Simulation summary

Calculations on ordered Ga0.5Al0.5Sb (P63mc, No. 186) with mBEEF yield a calculated band gap of 0.0 eV. Calculations on Zr2Co2Cu (C2/c, No. 15) with SOGGA11 yield a calculated band gap of 0.0 eV. With DFT (r2SCAN), we obtain for YPdGa (P-62m) (-1.6% biaxial strain in the (0001) plane) a calculated band gap of 0.0 eV. With DFT-PBEsol, we obtain for Mn2Ga5 (P4/mbm) (+1.2% biaxial strain in the (110) plane) a calculated band gap of 0.0 eV. With DFT (LDA), we obtain for C2N2Te3 (Pnma) a calculated band gap of 1.3 eV. With hybrid DFT (HSE06), we obtain for distrontium stannate (P42/ncm, No. 138) (under uniaxial strain of +1% in the [001] direction) a calculated band gap of 4.6 eV. As measured, unstrained Sr2SnO4 (Cmce) has an optical gap of 4.6 eV (roughly, at an unstated temperature, by optical absorption). With PBEsol+DMFT, we obtain for Sr2FeNbO6 (C2/m) (+1.2% uniaxial strain along [010]) (remark: not the ground state) a calculated band gap of 2.4 eV. As measured, unstrained Sr2FeNbO6 (cubic double perovskite, Fm-3m) has a band gap of 2.06 eV. With optB86b-vdW, we obtain for MgZn2Cl6 (C2/m, No. 12) (-2.25% equibiaxial strain in (001)) a calculated band gap of 4.3 eV.